DFT results

crystal; symmetry; system; measured; method; remark; result
orthorhombic SbSI (antimony sulfoiodide); Pnma; substitutional tin impurity at the antimony site (Sn(Sb)), 1-in-8 replacement; undoped SbSI (paraelectric orthorhombic Pnma): band gap 1.89 eV (single crystal, 300 K, optical absorption spectroscopy); PBE+D3; -; "theoretical widest gap near the Fermi level 1.229 eV; theoretical gap between filled and empty levels 0.000 eV"
(001) monoclinic Si4TiV surface; P2/c; 5.8 Å slab; -; LDA; -; work function 4.9 eV
MgHgZnTe3; P3m1; -; -; PBEsol; -; elastic Debye temperature 168.3 K
Ga4AlAs5; I-4; (100) surface, 18.2 Å film; -; PBE; -; ionization potential 4.4 eV
rhombohedral Al2As3Ga2Sb; R3m; -; -; PET-MAD-S 1.6 (machine-learned potential); -; "shear modulus (Hill average) 37.03 GPa; Young's modulus (Hill average) 92.42 GPa; elastic constant C11 117.4 GPa; elastic constant C12 36.23 GPa; elastic constant C13 29.31 GPa; elastic constant C33 125.4 GPa"
(001) tetragonal Mo2W surface; I4/mmm; 14.1 Å slab; -; PBEsol; -; surface energy 3.6 J/m2
trigonal Ge3Si2Sn; P3m1; neutral vacancy on the silicon sublattice (V(Si)) (site 2 of 2), calculated in a cell of 24 atoms; -; r2SCAN; -; "mean outward shift of the defect site's first shell of neighbours -0.063 Å; largest shift of a host atom 0.327 Å"
rhombohedral GeSb2Se2Te2; R3m; substitutional indium impurity at the germanium site (In(Ge)), 1-in-4 replacement; -; rev-vdW-DF2; -; "lattice constant a 4.167 Å; lattice constant c 39.76 Å; mean distance from the doped site to its 3 nearest neighbours 2.812 Å; change in volume per atom 0.690 %"
ZnSiN2; R3m; -; -; PBEsol; -; "lattice constant a 3.061 Å; lattice constant c 15.47 Å; density 4.818 g/cm³; mean distance to the nearest neighbour 1.781 Å; shortest distance between two atoms 1.658 Å"
tetragonal CaCu2Se4Sn; I-4; substitutional cobalt impurity at the copper site (Co(Cu)) (site 1 of 2), 1-in-8 replacement; -; PBEsol; -; theoretical gap between filled and empty levels 0.000 eV
Hf2Nb3; Fmmm; (010) surface, 4.9 Å film; -; PET-MAD-S 1.6 (machine-learned potential); -; surface energy 1.9 J/m2
hexagonal BN (boron nitride); P-6m2; 2D sheet, layer count 3; -; LDA; -; ionization potential 6.1 eV
Mo2GaC MAX phase; P63/mmc; -; -; r2SCAN; -; density of states within about 0.4 eV of the Fermi level 0.548 states/eV per atom
monoclinic ordered Ta0.5Nb0.5P; Pc; -; -; r2SCAN; doubtful; "shear modulus (Hill average) 123.4 GPa; Young's modulus (Hill average) 308.3 GPa; Poisson's ratio (Hill average) 0.249; longitudinal speed of sound in a polycrystal 6.482 km/s; transverse speed of sound in a polycrystal 3.745 km/s; elastic Debye temperature 492.8 K"
orthorhombic B4Co4Fe3Mn; Amm2; -; -; PBEsol; -; formation energy -0.4 eV/atom
Na4H3F; Pm-3m; -; -; PBEsol; -; theoretical band gap 3.7 eV